Calculated properties

| compound | symmetry | system | functional | volume per atom [A^3/atom] | observed |
|---|---|---|---|---|---|
| MgZn5Te6 | Pmm2 | - | GGA-PBEsol | 28.8 | - |
| MgLaLuO4 | I4mm | 6 GPa | GGA-PBEsol | 12.0 | - |
| LaNdBi2 | R-3m | - | GGA-PBE | 36.2 | - |
| rock-salt tantalum carbide | Fm-3m | 3 GPa | GGA-PBEsol | 10.9 | TaC (Fm-3m) at ambient pressure: volume 11.04 Å³/atom (diffraction) |
| titanium monosulfide | P-6m2 | +2% [0001] uniaxial strain | GGA-PBE | 15.0 | unstrained TiS (R-3m): volume 14.86 Å³/atom (diffraction) |
| CuBiSeCl2 | Cmcm | - | rev-vdW-DF2 | 23.1 | - |
| Sc2Sb2SeTe5 | Cm | - | PBE+D3(BJ) | 27.8 | - |
| Pb2TiTaO6 | P4/mmm | +1% [100] uniaxial strain | SevenNet-l3i5 (machine-learned potential) | 13.3 | - |
| Ge3Sn | Fm-3m | - | DFT-LDA | 20.1 | - |
| GaAlAsSb | P3m1 | - | DFT-LDA | 25.0 | - |
| ZrSSe | P2/m | - | optB88-vdW | 24.2 | - |
| ZrTiH2 | Pmmm | +2% [010] uniaxial strain | AM05 | 11.3 | - |